DFT results

[r²SCAN] LaY3O6 (P3m1, trigonal), (11-20) surface, 5.6 Å film: mean distance to the nearest neighbour = 2.192 Å, distance between the film's outermost nuclei = 4.435 Å, shortest distance between two atoms = 2.044 Å
[PBE] SiPb (P6_3mc, hexagonal): volume = 30.9 Å³ per atom
[MACE-MPA-0 (machine-learned potential)] brookite (titania), (010) surface, 13.9 Å film: surface energy = 0.76 J/m² [experiment: TiO2 (brookite, Pbca): mean surface energy 1 J/m² (calorimetry)]
[r2SCAN+rVV10] Ge2BiGaTe5 (P3m1, trigonal), substitutional Br impurity at the Te site (site 4 of 5), 5% Br: density of states within about 0.4 eV of the Fermi level = 0.321 states/eV per atom
[r²SCAN] InAlS3 (R-3, rhombohedral), substitutional Sn impurity at the Al site, 1 in 6 (remark: doubtful: the moment doesn't fit the electron count, so bands are partly filled on this k-mesh): net spin moment of the cell = 0.875 μB, largest spin moment on one atom = 0.196 μB
[PET-MAD-S 1.6 (machine-learned potential)] Ga2AlSbAs2 (P3m1, trigonal), (11-20) surface, 6.2 Å film: surface energy = 0.69 J/m²
[PW91] Si2CN4 (Aea2, orthorhombic), (100) surface, 13.8 Å film: computed band gap = 3.76 eV
[PET-OMat-S (machine-learned potential)] hexagonal antiperovskite LiBa3N, substitutional Al impurity at the Li site, 1 in 6: substitution energy = -0.01 eV
[WC] CuSn4 (Ccce, orthorhombic), (110) surface, 8.3 Å film (remark: doubtful): density of states within about 0.2 eV of the Fermi level = 0.418 states/eV per atom
[r²SCAN] orthorhombic palladium monosilicide, substitutional Sb impurity at the Si site, 1 in 16: density of states within about 0.4 eV of the Fermi level = 0.272 states/eV per atom
[BLYP] C54-titanium disilicide, (010) surface, 10.2 Å film: work function = 4.08 eV [experiment: TiSi2 (Fddd): work function 4.53 eV (photoemission in ultrahigh vacuum)]
[PBE] RbW2O6 (Fd-3m, cubic): density of states within about 0.4 eV of the Fermi level = 0.507 states/eV per atom
[PBEsol] IrCu5Al4 (C2/m, monoclinic), (010) surface, 6.0 Å film: surface energy = 1.58 J/m²
[PBE] ordered Sc0.8Al0.2N (C2/m, monoclinic), (100) surface, 9.1 Å film: work function = 3.36 eV
[PBE+D3(BJ)] Hf2ZrSe6 (C2/m): mean spacing of the layers = 6.070 Å
[PBEsol] Ba2FeNbO6 (P4/mmm), La substituting for Ba, 25% La (remark: not the ground state): density of states within about 0.4 eV of the Fermi level = 0.252 states/eV per atom, spin polarisation near the Fermi level = -47.36 %, net spin moment of the cell = 7.906 μB, largest spin moment on one atom = 3.230 μB
[LDA] ordered WS1.75Se0.25 (Cm, monoclinic): computed widest gap near the Fermi level = 0.786 eV, computed gap between filled and empty levels = 0.786 eV
[PBE] Sn8Se5S3 (Cm): computed band gap = 0.70 eV
[TPSS] manganese(II) titanate (R3c, rhombohedral), substitutional Cr impurity at the Mn site, 1 in 8: net spin moment of the cell = 0.998 μB, largest spin moment on one atom = 4.183 μB
[PBE] VMnP (P4/nmm, tetragonal): volume = 12.1 Å³ per atom
[PBE] ordered In0.25Al0.75As (Cm, monoclinic) (remark: doubtful: it includes the strain energy of another functional's geometry): formation energy = -0.42 eV per atom
[r2SCAN+D3(BJ)] zirconium oxide (P-3m1, trigonal), substitutional N impurity at the O site, 16.7% N (remark: doubtful): largest spin moment on one atom = 0.556 μB
[PBE] orthorhombic BaI2 (Pnma), (010) surface, 8.2 Å film: electron affinity = 2.99 eV
[PBEsol] Mo4BCP2 (P-3m1), As substituting for P, 1 in 8: density of states within about 0.4 eV of the Fermi level = 0.651 states/eV per atom
[revPBE] MgAg (Pm-3m, cubic), (110) surface, 4.6 Å film: surface energy = 0.83 J/m²
[PBE] In6PAs3Sb2 (P3m1, trigonal): lattice constant a = 4.064 Å, lattice constant c = 21.05 Å
[LDA] In5NAs4 (R3m, rhombohedral), (11-20) surface, 6.3 Å film: electron affinity = 4.61 eV
[LDA] TiSnS4 (P2/m, monoclinic), 2D sheet, 2 layers (remark: doubtful): work function = 6.53 eV
[r²SCAN] ordered Sc0.5Al0.5N (R-3m, rhombohedral), substitutional C impurity at the N site, 1 in 14 (remark: doubtful: the moment doesn't fit the electron count, so bands are partly filled on this k-mesh): net spin moment of the cell = 0.651 μB, largest spin moment on one atom = 0.189 μB
[r2SCAN+rVV10] W (Im-3m), (111) surface, 10.9 Å film: work function = 4.29 eV [experiment: work function 4.3 eV (single crystal, (111) face, thermionic emission)]
[PBE] ordered PbHf0.5Ti0.5O3 (Pm, monoclinic), neutral missing O atom (next to 2 Ti), 30-atom cell: mean outward shift of the defect site's first shell of neighbours = 0.209 Å, largest shift of a host atom = 0.255 Å
[PBEsol] MnCo (Pm-3m), (110) surface, 6.0 Å film: work function = 4.84 eV